Within HSE03, alpha-iron(II) sulfate (Cmcm, #63) (under uniaxial strain of +2.4% in the [100] direction) is found to have a net moment of 0.7 μB/atom.
shandite-type Co3S2Sn2 (+1% biaxial strain parallel to (0001)) was studied in GGA-PBE, where its net moment equals 0.1 μB/atom. In the lab, Co3S2Sn2 (R-3m) shows a net moment of 0.129 μB/atom (roughly, at 2 K, by SQUID magnetometry, on a single crystal).
Within GGA-PBE, CoIrRu (Imm2, #44) is found to have a net moment of 0.3 μB/atom.
AgAuCrO3 (C2/c) was studied in PBE+U, where its net moment equals 0.4 μB/atom.
Within GGA-PBE, HfO4V (I-4m2, #119) is found to have a net moment of 0.2 μB/atom.
InMn3SbTi3 (Amm2, #38) was studied in WC (remark: doubtful), where its net moment equals 0.5 μB/atom.
FeCo3 (Pmm2) was studied in GGA-PBE, where its net moment equals 1.8 μB/atom.
Within GGA-PBE, huebnerite manganese tungstate (+1.5% biaxial strain parallel to (100)) is found to have a net moment of 0.8 μB/atom.
Within GGA-PBEsol, L10 PtFe (P4/mmm) is found to have a net moment of 1.7 μB/atom. As measured, it has a net moment of 1.7 μB/atom.
Within LDA+U, TiVO4 (Pnc2) (-3.6% biaxial strain in the (100) plane) is found to have a net moment of 0.2 μB/atom.
Co2Fe3NbO8 (C2, #5) was studied in PBE+U, where its net moment equals 0.0 μB/atom.
Rh2SnV (I4/mmm, #139) (+0.5% biaxial strain parallel to (001)) was studied in r²SCAN, where its net moment equals 0.5 μB/atom.
AsFePd (P-62m, #189) was studied in RPBE, where its net moment equals 0.9 μB/atom.
Within DFT-LDA, Mn6AgZnN2 (P4/mmm) (+3% uniaxial strain along [110]) is found to have a net moment of 0.9 μB/atom.
Within PBE+U, Li3Ni4O8Sn (P-1, #2) is found to have a net moment of 0.1 μB/atom.
C2Co3Fe3Zn2 (P4mm, #99) (-1% biaxial strain parallel to (001)) was studied in GGA-PBEsol, where its net moment equals 0.5 μB/atom.
CoNiSn2 (Pmm2, #25) was studied in GGA-PBEsol, where its net moment equals 0.1 μB/atom.
Co3Pd (Cmmm, #65) was studied in WC, where its net moment equals 1.4 μB/atom.
Within revPBE, CInMn3 (Pm-3m, #221) (spin-polarized, FM) is found to have a net moment of 0.9 μB/atom.
Au2CrF6Tl (Fm-3m, #225) was studied in r²SCAN, where its net moment equals 0.0 μB/atom.
Within BLYP, CrCuOS (Pm, #6) is found to have a net moment of 0.0 μB/atom.
Co4Ir2TaW (Amm2, #38) was studied in DFT-LDA (remark: doubtful), where its net moment equals 0.0 μB/atom.
CrPdOSe (Pm) (+3% uniaxial strain along [100]) was studied in DFT-LDA, where its net moment equals 0.0 μB/atom.
Within HSE, alpha-MnTe (P63/mmc) (-1% biaxial strain in the (0001) plane) is found to have a net moment of 0.0 μB/atom.